Calculated properties

Formula & Space group & System & Functional & Remark & Result & observed \\
\hline
CuMgSrSi$_2$ & #119 & - & HISS+SOC & - & density of states within about 0.2 eV of the Fermi energy 0.179 states/eV per atom & - \\
Al2SiO5 & Cmcm & - & DD-PBE0 & - & computed bandgap energy 9.34 eV & Al2SiO5 (Pnma): band gap = 9.1 eV (single crystal, XPS valence edge plus core-level electron energy loss onset) \\
NiPd$_4$ & #139 & uniaxial [110] strain of +1% & r2SCAN-L & - & density of states within about 0.2 eV of the Fermi energy 1.267 states/eV per atom; degree of spin polarisation around E$_F$ -45.61 %; maximum local spin moment 0.952 μ_B & - \\
In3GaP4 & Pmm2 & - & PET-MAD-S 1.6 (machine-learned potential) & - & volume 24.3 Å^3/atom & - \\
AlB4N5 & R3m & - & HSE06 & - & computed direct gap E$_g$,dir 5.530 eV & - \\
Rh$_2$Ta & #63 & -2.4% (010) biaxial strain & SevenNet-l3i5 (machine-learned potential) & - & lowest zone-center optical phonon frequency (negative if imaginary) 46.40 cm^-1 & - \\
Co$_4$MnSc & #216 & lattice parameters set to YMnCo$_4$ values & OFR2 & - & density of states within about 0.2 eV of the Fermi energy 1.046 states/eV per atom; degree of spin polarisation around E$_F$ -76.10 %; maximum local spin moment 3.748 μ_B & - \\
Ta2CoAl3 & R-3m & -0.5% uniaxial strain along [11-20] & SevenNet-l3i5 (machine-learned potential) & without LO-TO splitting & highest optical phonon frequency at Γ 595 cm^-1 & - \\
CuAgZr$_2$ & #99 & - & PET-MAD-S 1.6 (machine-learned potential) & without LO-TO splitting & highest optical phonon frequency at Γ 212 cm^-1 & - \\
rock-salt magnesium selenide & - & [110], [001] shear strain component = +1.8% & r2SCAN & - & E$_{strain}$ 1.005 meV/atom; shear component of the stress tensor 0.880 GPa & - \\
Zn$_2$SrF$_6$ & #12 & +2.4% (001) biaxial strain, out-of-plane dimension fixed & DD-r2SCANH & - & computed direct gap E$_g$,dir 10.89 eV & - \\
In2S3 & R-3c & - & PBEsol & doubtful & static dielectric constant ε$_0$ 20.2 & In2S3 (β, I41/amd): static permittivity = 13.5 (300 K, n-type) \\